First-principles data

formula; symmetry; case; method; remark; result; experiment
Ac₃Pd₄Bi; P6̄; -; DFT-PBE; -; energy of formation -0.8 eV per atom; -
CeGdAl₂O₆; Pmc2₁; -; DFT-PBE; -; volume 11 Å³ per atom; -
Cs2PbHgCl6; P21/m; -; r²SCAN+rVV10; -; net moment 0.0 μB per atom; -
Cs₂LiRuO₄; Cmc2₁; -; DFT-r2SCAN; -; energy of formation -1.5 eV per atom; -
Mg4CrAsSe3; P4/nmm; -; r²SCAN+rVV10; -; energy of formation -1.1 eV per atom; -
ThAsTe; I4/mmm; -; DFT-PBE; -; "density 8.76 g/cm³; cohesive energy 5.08 eV/atom; states at Fermi level 0.30 per eV per atom"; -
tetragonal LaBiOS₂; -; -; HSE06+D3; -; energy of formation -1.9 eV per atom; -
BiOF (bismuthyl fluoride); I4/m; -; DFT-PBE; -; volume 21 Å³ per atom; BiOF (P4/nmm): volume = 14.57 Å³/atom (diffraction)
Co₂SeI₂; I4̄m2; -; r²SCAN+rVV10; -; energy of formation -0.3 eV per atom; -
AgTa2F12; P-1; -; r²SCAN+rVV10; the magnetic order is undecided; "largest atomic moment 0.62 μB; magnetisation 0.06 T; lead of parallel spins over the best other order 0.0 meV per magnetic atom"; -
BaMg₂F₆; P6₃/mcm; -; DFT-r2SCAN; -; "density 3.72 g/cm³; energy above competing phases 21 meV/atom; cohesive energy 5.13 eV/atom"; -
LiScBr₃; P6̄c2; -; HSEsol; -; energy of formation -1.7 eV per atom; -
Na₃MnFe₂O₆; P1̄; -; r²SCAN+U; -; energy of formation -1.9 eV per atom; -
YMn₂B₂; I4/mmm; -; DFT-r2SCAN; -; "largest atomic moment 2.94 μB; magnetisation 0.00 T; size of the spin polarisation at Fermi level 0.0 %; lead of parallel spins over the best other order -69.2 meV per magnetic atom"; -
Zr3Fe4Ge4; I4/mmm; double counting: fixed, kelvin: 600; PBEsol+DMFT at 600 K with a fixed double counting, paramagnetic; -; "paramagnet's gap by DMFT 0.0 eV; mass enhancement by DMFT 4.0; electronic heat capacity coefficient γ by DMFT, per formula unit 219.7 mJ/(mol K²); paramagnet's largest lasting local moment along one axis by DMFT 1.7 μB; largest instantaneous local moment along one axis by DMFT 2.29 μB"; -
Mn₂SiO₄ (dimanganese silicate); I4̄2d; -; a study of an altermagnet's splitting in HSE06 (with r²SCAN's k-mesh correction); from a coarse k-mesh; mean altermagnetic splitting in HSE06 0.031 eV; -